Calculated properties

Within GGA-PBEsol, B$_2$PN in P-4m2 (biaxial ε$_∥$ = -0.8%, (001) plane) is found to have a cell length a of 2.863 angstrom, a c-axis length of 4.150 angstrom, a ρ of 3.252 g cm⁻³, an average nearest-neighbour interatomic distance of 1.720 angstrom, a minimum distance from N to its nearest neighbors of 1.665 angstrom and a d$_{max}$ from N to its first coordination shell of 1.665 angstrom.
Within GW (G0W0 from PBEsol), BC2N in P2221 (-1.6% biaxial strain in the (010) plane) is found to have a theoretical minimum direct band gap of 3.544 eV.
Within GGA-PBEsol, Al$_2$GeSiO$_7$ in Cm (remark: without LO-TO splitting) is found to have a top zone-centre optical mode of 1096 cm-1.
SnPtLu in P-62m (biaxial ε$_∥$ = +1%, (0001) plane) was studied in PET-MAD-S 1.6 (machine-learned potential), where its mean atomic volume equals 20.9 Å^3/atom.
Rb5Cl3Br2 in Immm was studied in PET-OMat-S (machine-learned potential), where its wavenumber of the lowest-lying optical phonon at the Brillouin zone centre (negative if imaginary) equals 35.14 cm-1.
BaZrPI in R3m (-1.6% biaxial strain in the (10-10) plane) was studied in PET-OMAD-S (machine-learned potential), where its mean atomic volume equals 27.1 Å^3/atom.
Within PW91, face-centered cubic elemental ruthenium is found to have a mean atomic volume of 13.8 Å^3/atom. As measured, Ru (P63/mmc) has a volume of 13.55 Å³/atom (diffraction).
Within HSE06@PBE, Zr$_2$SrBaO$_6$ in Cmmm is found to have a theoretical E$_{gap}$ of 5.04 eV.
Within GGA-PBEsol, CO2 in P6222 is found to have a ρ of 3.009 g cm⁻³, an average nearest-neighbour interatomic distance of 1.389 angstrom, a cell length a of 4.258 angstrom, a c-axis length of 4.640 angstrom and a shortest interatomic distance involving C of 1.389 angstrom. When CO2 (cubic, Pa-3) is measured, the density is 1.56 g/cm³ (194 K).
NbKSe$_3$ in R3m was studied in SevenNet-l3i5+D3(BJ) (machine-learned potential) (remark: doubtful: the cell is unstable against strain in DFT), where its c$_{11}$ equals 60.63 GPa, its c$_{12}$ equals 50.75 GPa, its c$_{13}$ equals 42.27 GPa, its c$_{33}$ equals 65.71 GPa and its c$_{44}$ equals -22.41 GPa.
NiCo$_3$Fe$_2$ in Cm (biaxial ε$_∥$ = +1.5%, (100) plane) was studied in EAM (force field), where its mean atomic volume equals 11.4 Å^3/atom.
MgFeGe in P-62m was studied in r²SCAN (remark: doubtful), where its mean atomic volume equals 16.0 Å^3/atom.
Al$_{11}$Ni$_2$TaTi$_2$ in P4mm (biaxial ε$_∥$ = +1%, (100) plane) was studied in PET-OMat-S (machine-learned potential), where its mean atomic volume equals 15.2 Å^3/atom.
Within LDA, rocksalt lead monotelluride (biaxial ε$_∥$ = -1%, (001) plane) is found to have a theoretical E$_{gap}$ of 0.51 eV. As measured, unstrained PbTe (rock salt, Fm-3m) has a band gap of 0.32 eV (300 K).
GeGa$_4$Te$_7$ in P-3m1 (-3% [1-100] uniaxial strain, lateral dimensions fixed) was studied in LDA, where its theoretical E$_{gap}$ equals 0.00 eV.
ordered Mg$_{0.75}$Zn$_{0.25}$S in C2/m (biaxial ε$_∥$ = +2.4%, (010) plane) was studied in HSE06@PBE, where its theoretical minimum direct band gap equals 2.840 eV.